First-principles data

| Formula | Space group | Method | Result | experiment |
|---|---|---|---|---|
| Ba3AsOCl | P21/m | r²SCAN+rVV10 | E(VB) − E(VB−1) 0.02 eV | - |
| MgV2O10P2 | C2, No. 5 | r²SCAN+U | effective electron mass along c* 3.0 m0; conduction-band effective mass along b 20 m0; electron effective mass m_e* along the a direction 34 m0 | - |
| Ba3ScMo2O9 | Cm | r²SCAN+U | hole mass along the b-axis 0.68 m0; c-axis hole mass m_h,c 5.7 m0 | - |
| PtBaGeSi2 | I4mm, No. 107 | DFT (r2SCAN) | Im ε_inter at ħω = 3 eV 17; Im ε_inter at ħω = 5 eV 7.7 | - |
| Al2SbAs | I-42d, No. 122 | r²SCAN+rVV10 | centroid of the occupied As 4s PDOS (E_VBM = 0) -11.07 eV; number of electrons in occupied 4p states per As atom 3.9; centroid of the occupied As 4p PDOS (E_VBM = 0) -2.93 eV | - |
| Mg15Ga | P-6m2 | DFT (r2SCAN) | volume 22.0 Å3/atom | - |
| BaCu4Si2 | I4/mcm | DFT (r2SCAN) | volume 16.2 Å3/atom | - |
| LaNiCuGe2 (lanthanum nickel copper germanide) | P4/nmm, No. 129 | DFT (r2SCAN) | plasma frequency ω_p 4.96 eV; rms Fermi velocity ⟨v_F²⟩^(1/2) 6.41 ×10⁵ m/s; product of electrical resistivity ρ and carrier mean free path λ 13.4 ×10⁻¹⁶ Ω m²; lowest plasma frequency ω_p 3.97 eV; Drude plasma energy (maximum over directions) 5.38 eV; resistivity × MFP along the best axis 11.2 ×10⁻¹⁶ Ω m² | - |
| Ra2NiSb2 (radium nickel antimonide) | C2/m, No. 12 | r²SCAN+rVV10 | avg. Bader vol. (Ra) 33.9 Å3; avg. Bader vol. (Ni) 21.1 Å3; avg. Bader vol. (Sb) 41.4 Å3 | - |
| SbF3 | P212121, No. 19 | DFT (r2SCAN) | electric field gradient V_zz at Sb -38.0 ×10²¹ V/m²; Sb quadrupolar asymmetry parameter η_Q 0.14; magnitude of C_Q(Sb) 499 MHz; highest pure quadrupole resonance frequency of antimony 149 MHz | SbF3 (Ama2): field gradient asymmetry 0.052 (for Sb, at 298 K, by nuclear quadrupole resonance), quadrupole coupling 527.1 MHz (for Sb, for ¹²¹Sb, at 298 K, by nuclear quadrupole resonance) |
| K2B2S5 | Pnma, No. 62 | r²SCAN+rVV10 | volume 24.4 Å3/atom | - |
| TeO3 | C2/m, No. 12 | r²SCAN+rVV10 | conduction-band effective mass along b 0.41 m0; electron effective mass m_e* along the a direction 0.41 m0; effective electron mass along c* 0.65 m0 | - |
| Ti-Ni-Pd compound Ti2NiPd | Pm, No. 6 | DFT (r2SCAN) | average Ti Bader charge 1.29 e; average Ni Bader charge -1.14 e; average Pd Bader charge -1.45 e | - |
| AgBiF4 (silver bismuth fluoride) | P4/mmm, No. 123 | r²SCAN shifted to the HSE06 gap + SOC | threshold energy for direct absorption of 1 per micrometer 4.32 eV; theoretical absorption onset relative to the band gap 1.00 eV; threshold energy for direct absorption of 10 per micrometer 4.88 eV; coefficient of direct absorption for 589 nm light 0.00 per μm; photovoltaic efficiency limit of a 0.5 μm film from direct optical transitions 0.2 % | - |
| WCsH2Cl8 | P-1, No. 2 | r²SCAN+U+rVV10 | electron band mass 5.90 m0 | - |
| Hf-Pd-Zn compound Hf3Pd2Zn4 | C2/m, No. 12 | DFT (r2SCAN) | Im ε_inter at ħω = 0.5 eV 75; Im ε_inter at ħω = 0.75 eV 48; Im ε_inter at ħω = 1 eV 37; Im ε_inter at ħω = 1.25 eV 31; Im ε_inter at ħω = 1.5 eV 26; Im ε_inter at ħω = 2 eV 23 | - |